Simulation summary

Formula & Space group & Functional & Remark & E_f [eV atom⁻¹] & lab value \\
\hline
Ga₃As₂Sb & I4̄m2, #119 & DFT-LDA & - & -0.24 & - \\
NaSc₂AgO₄ & C2/m, #12 & SevenNet-0 (machine-learned potential) & - & -2.55 & - \\
BeGeN₂ & P6̄m2, #187 & MACE-MPA-0 (machine-learned potential) & doubtful: it includes the strain energy of another functional's geometry & 0.30 & - \\
Cd₅HgSe₂Te₄ & P3m1, #156 & PET-MAD-S 1.6 (machine-learned potential) & - & -0.56 & - \\
Li₃PO₄ (lithium phosphate) & I4/mmm, #139 & SevenNet-0 (machine-learned potential) & - & -1.95 & Li3PO4 (Pmn21): formation enthalpy = -2096 kJ/mol, or -2.715 eV/atom (powder, 298.15 K, evaluated thermochemical data) \\
TiIrSi₂ & Pmc2₁, #26 & MACE-MPA-0 (machine-learned potential) & - & -0.53 & - \\
Zr₃Si₃N₈ & C2, #5 & PET-OMAD-S+D3(BJ) (machine-learned potential) & - & -1.35 & - \\
SrBaZr2O6 & I-42m & DFT-LDA & doubtful: it includes the strain energy of another functional's geometry & -3.68 & - \\
MgCrF₅ & C2/c, #15 & PBE+U & - & -3.35 & - \\
niccolite (nickel arsenide) & - & DFT (r2SCAN) & - & -0.31 & formation enthalpy = -72 kJ/mol (hexagonal, 298 K) \\
Cs₂TiWI₆ & P3̄m1, #164 & DFT (r2SCAN) & doubtful: it includes the strain energy of another functional's geometry & -0.93 & - \\
In3O4Br & P4/mmm & DFT (PBE) & - & -1.18 & - \\